Simulation summary

Heusler Ni2NbAl was studied in PBE0, where its cell parameter a equals 5.937 angstrom. In the lab, Ni2NbAl (Fm-3m) shows a = 5.976 Å (experimental value quoted from da Rocha et al.).

Within r2SCAN, rhombohedral Bi is found to have a cell parameter a of 4.531 angstrom and a length of lattice vector c of 12.421 angstrom. In the lab, Bi (R-3m) shows a = 4.535, c = 11.814 Å (78 K, diffraction).

rocksalt EuTe was studied in LDA, where its bulk modulus B0 equals 44 GPa. In the lab, EuTe (Fm-3m) shows a bulk modulus of 40 GPa (298 K).

WCl6 [R-3] was studied in r2SCAN, where its formation energy equals -1.1 eV/atom. Experimentally, it has a formation enthalpy of -602.5 kJ/mol (298 K).

Within PBE0, cubic LiF [Fm-3m, No. 225] is found to have a bulk modulus B0 of 74 GPa. As measured, it has a bulk modulus of 67 GPa (298 K).

KI [Fm-3m] was studied in vdW-DF-cx, where its cell parameter a equals 7.056 angstrom. In the lab, it shows a = 7.07 Å (298 K).

Within B3LYP, cubic CsOs2O6 [Fd-3m, No. 227] (remark: in its own antiferromagnetic order) is found to have a net magnetization of 0.0 Bohr magnetons per atom.

antimonselite (Sb2Se3) was studied in r²SCAN+rVV10 (remark: the highest of several in any direction), where its wavenumber of the LO mode at the zone centre equals 231 cm-1.

orthorhombic SiSe2 (r2SCAN+rVV10 optimized structure) was studied in QSGW, where its calculated direct band gap equals 4.29 eV.

Within B3LYP, orthorhombic Dy4GaSbS9 [Aea2, No. 41] (remark: 4f levels left out) is found to have a calculated E_gap of 3.5 eV. Experiment gives it a band gap of 2.58 eV (orthorhombic).

tetragonal Ba9SrTi10O30 [P4, No. 75] was studied in r²SCAN0, where its high-frequency dielectric constant equals 4.74.

Within HISS, triclinic CuWO4 [P-1, No. 2] (r2SCAN-optimized structure) is found to have a calculated direct band gap of 4.54 eV.